DFT results

1. TmNi6Si4 (P-6m2): r2SCAN (remark: 4f moments left out) net moment 0.00 μB per atom
2. Rb$_2$S$_3$ (Cmc2$_1$, no. 36): PBEsol volume 29.2 Å³ per atom [lab value: volume 30.28 Å³/atom (diffraction)]
3. Cu$_2$AlBSe$_4$ (I-4, no. 82): HSE06 calculated band gap 2.65 eV
4. BaZnAsF (P4/nmm, no. 129): r2SCAN lattice thermal conductivity along a at 300 K by the Boltzmann equation in r2SCAN 4.61 W/(m K), lattice thermal conductivity along b at 300 K by the Boltzmann equation in r2SCAN 4.61 W/(m K), lattice thermal conductivity along c at 300 K by the Boltzmann equation in r2SCAN 3.16 W/(m K), free path beyond which half of the heat is carried at 300 K by the Boltzmann equation in r2SCAN 23.5 nm, mean lattice thermal conductivity with one isotope of each element at 300 K by the Boltzmann equation in r2SCAN 4.15 W/(m K), share of the heat-carrying phonons' scattering that is by four-phonon collisions at 300 K by the Boltzmann equation in r2SCAN 7.1 %
5. CdAlSbTe (R3m, no. 160): HSE06, on the structure from r2SCAN electronic permittivity in HSE06 8.69
6. Sc$_6$GeS$_3$ (P2$_1$/m, no. 11): r2SCAN net moment 0.00 μB per atom
7. Zr6Co16Ge7 (Fm-3m): r2SCAN net moment 0.00 μB per atom
8. chalcopyrite ZnGeAs$_2$ (I-42d, no. 122): AMSET without the carriers' screening of phonons (r2SCAN's bands fitted to HSE06's, with spin-orbit coupling) mobility of electrons at 300 K by AMSET 11117 cm²/(V s), Seebeck coefficient with 10¹⁹ electrons per cm³ at 300 K by AMSET -62 μV/K, mobility of electrons at 300 K by AMSET along the second-best axis 10201 cm²/(V s), rate at which polar phonons scatter electrons in the pure crystal at 300 K 2.1 per ps, share of polar phonons in the pure crystal's scattering of electrons at 300 K 90 %, conductivity with 10¹⁹ electrons per cm³ at 300 K by AMSET 2323 S/cm
9. LuZnSn (P6$_3$/mmc, no. 194): r2SCAN density 9.05 g/cm³, energy above competing phases -42 meV/atom, cohesive energy 3.57 eV/atom, states at Fermi level 0.15 per eV per atom
10. Na2HgS2 (P21/c): r2SCAN+rVV10 bulk modulus 30 GPa
11. Fe$_5$Ga$_3$Ge$_2$ (C2/m, no. 12): r2SCAN energy of formation 0.10 eV per atom
12. OsSbSe (P21/c): r2SCAN+rVV10 density 10.84 g/cm³, energy above competing phases -71 meV/atom, cohesive energy 4.94 eV/atom [lab value: density 10.89 g/cm³ (arsenopyrite type, 298 K, X-ray density)]